[r2SCAN+D3(BJ)] C12H10Cl2HgN2O4 (P-1), at 1.5 GPa: volume = 10.2 Å³ per atom [lab value: C12H10Cl2HgN2O4 (P-1) at ambient pressure: volume = 11.63 Å³/atom (298 K, diffraction)]
[MACE-MPA-0 (machine-learned potential)] Nb4Ta3Mo2 (P-3m1): volume = 17.6 Å³ per atom
[PET-MAD-S 1.6+D3(BJ) (machine-learned potential)] SnGeS2Se2 (#8): volume = 22.8 Å³ per atom
[PBEsol] AgCu2GaS4 (silver copper gallium sulfide) (#31): volume = 19.0 Å³ per atom